Simulation summary

| crystal | symmetry | system | theory | remark | result | lab value |
|---|---|---|---|---|---|---|
| Hg₂W₂O₇ | P1̄ | - | HSE06 | - | calculated minimum vertical gap between the valence and conduction bands 3.58 eV | - |
| Ba(H₂O₂)₂(O₂) | C2/c | - | r2SCAN | - | electronic contribution to the dielectric constant 2.99; lowest optical phonon frequency at Γ -473 cm⁻¹; maximum zone-center phonon frequency with LO-TO splitting 2987 cm⁻¹ | - |
| DyMgIn | P-62m | - | PBEsol, quasi-harmonic to first order | - | direction-averaged linear CTE at 300 K from PBEsol 13.6 10⁻⁶/K; average α_L (PBEsol, 300–1000 K) 14.1 10⁻⁶/K; GGA-PBEsol mean Grüneisen coefficient at 300 K 1.47; PBEsol thermal pressure coefficient at 300 K 2.39 MPa/K | - |
| Ga₈S₉ | P3̄m1 | - | r2SCAN | - | V/N 22.1 Å^3/atom | - |
| V3GeN | Cmcm | - | r2SCAN | - | V/N 11.7 Å^3/atom | - |
| Mg(ClO₂)₂ (magnesium chlorite) | C2/m | - | r2SCAN+rVV10 | - | D_calc 2.78 g/cm³; energy relative to competing phases 242 meV/atom; cohesion energy 3.01 eV atom⁻¹ | - |
| KAuS | Cmcm | - | HSE06 | - | total magnetic moment per atom 0.00 μ_B/atom | - |
| LiTi₃N₄ | C2/m | - | r2SCAN | - | shear modulus μ 186.2 GPa | - |
| KNa₂Nb₂O₂(PO₄)₃ | Cc | - | r2SCAN | - | total magnetic moment per atom 0.00 μ_B/atom | - |
| CaMgTi₂O₆ | R3 | - | evGW0 from r2SCAN | - | minimum direct band gap (evGW0) 5.90 eV | - |
| Pa₁₄Ni₈Cu₄₂Al | P6̄ | wavelength: 633, thickness: 10 | r2SCAN, for the best-conducting or the mean polarisation | above a zero of ε1 at 1.03 eV that is too damped to count | lowest plasmon resonance energy (max-conductivity or avg. polarization) 14.97 eV | - |
| Sc₂InC | R3̄m | - | PBEsol | - | Allen–Dynes logarithmic average frequency 14.2 meV; product λ⟨ω²⟩ of EPC constant and mean square phonon frequency 154 meV² | - |
| Pd(NH₂)₂ | Immm | - | optB86b-vdW | - | V/N 8.6 Å^3/atom | - |
| TlAgSe | Pnma | - | r2SCAN+rVV10 | - | hole effective mass in the heaviest direction 0.84 m0; separation ΔE between the top valence band and the next lower band at the hole band edge 0.28 eV; smallest vertical gap to the next band up among states near the conduction band edge 0.00 eV; minimum splitting between the top two valence bands near the VBM 0.00 eV; averaged effective mass of the heavier carrier type (electron or hole) 0.62 m0; contrast in directionality between electrons and holes 1.6 | - |
| ZrPd₂ | I4/mmm | - | r2SCAN | - | V/N 17.2 Å^3/atom | - |
| KBH₄ (potassium tetrahydridoborate) | P6₃mc | - | r2SCAN | - | static relative permittivity 3.9 | - |
| V₃Rh | R3̄m | - | r2SCAN+rVV10 | - | V/N 13.6 Å^3/atom | V3Rh (Pm-3n): volume 13.54 Å³/atom (diffraction) |
| Hg₃InSe₄Br | P1 | - | r2SCAN+rVV10 | - | effective mass of electrons 0.15 m0 | - |
| SrPt₂As₂ | I4/mmm | - | r2SCAN+rVV10 | - | total magnetic moment per atom 0.00 μ_B/atom | - |
| B2 thorium monotelluride | - | - | r2SCAN | - | phonon-limited resistivity at 300 K along the most conductive direction (r2SCAN) 8.54 uOhm cm; r2SCAN electrical resistivity anisotropy ratio (max/min) 1; phonon-limited resistivity at 77 K from the Ziman formula (r2SCAN) 1.68 uOhm cm; phonon-limited (1/ρ)(dρ/dT) at T = 300 K from r2SCAN 0.35 % per K; Drude relaxation time at 300 K 30.9 fs; intraband plasma energy at the r2SCAN level 4.31 eV | - |
| InSCl | Pmmn | - | r2SCAN+rVV10 | - | effective mass of electrons 0.39 m0 | - |
| K₃SbS₃ (potassium trithioantimonate(III)) | R3m | - | r2SCAN | - | formation energy from the elements -1.10 eV atom⁻¹ | - |
| V₂CrOs₂Si | P3̄m1 | - | r2SCAN | - | largest atom-resolved magnetic moment 0.79 μ_B; magnetic polarization J 0.02 T; magnitude of the spin polarization at the Fermi level 56 % | - |
| K₂TaSbO₆ | P23 | - | HSE06 | - | calculated bandgap 4.94 eV | - |
| Sr₃H₃I₂Br | P4/nmm | - | r2SCAN+rVV10 | - | D_calc 4.52 g/cm³; cohesion energy 3.38 eV atom⁻¹ | - |
| Au₄Zn₃Bi₂ | I4/mmm | - | r2SCAN+rVV10 | - | V/N 19.0 Å^3/atom | - |
| TiNb₂MoN₄ | P6̄m2 | - | LDA | - | total magnetic moment per atom 0.00 μ_B/atom | - |
| KAlSiS₄ | I4̄ | - | LDA | - | highest longitudinal piezoelectric stress constant 0.26 C/m2; d_33,max 8.1 pC/N; highest longitudinal piezoelectric g constant 124.5 mV m/N; max. piezoelectric shear coefficient d_shear 17.4 pC/N; hydrostatic piezoelectric strain constant 0.0 pC/N; highest piezoelectric coupling k² for thickness-longitudinal vibration 2.3 % | - |
| KRu₂As₂ | I4/mmm | - | r2SCAN+rVV10 | - | current spin polarisation (positive for majority spin) 0.0 %; rms electron velocity at the Fermi level 4.69 10⁵ m/s; ħω_p (minimum over directions) 2.16 eV; ρλ product 18.0 10⁻¹⁶ Ω m²; resistivity × electron MFP, best axis 13.7 10⁻¹⁶ Ω m²; ρ × λ (worst-case axis) 49.3 10⁻¹⁶ Ω m² | - |
| RbLiZnSe₂ | P3m1 | - | HSE06 | - | calculated minimum vertical gap between the valence and conduction bands 2.12 eV | - |
| Na₄BaAsP | R3m | - | an independent-particle absorption spectrum (r2SCAN+rVV10, shifted to HSE06's gap) | - | theoretical maximum solar cell efficiency for a film 50 nm thick 15.9 %; optical anisotropy Δn (589 nm) 0.138; refractive index at 589 nm 3.37; calculated blueshift of the optical absorption onset from the electronic band gap 0.05 eV | - |
| BiSbO₃ | C2 | - | r2SCAN+rVV10 | - | D_calc 7.59 g/cm³; cohesion energy 4.16 eV atom⁻¹ | - |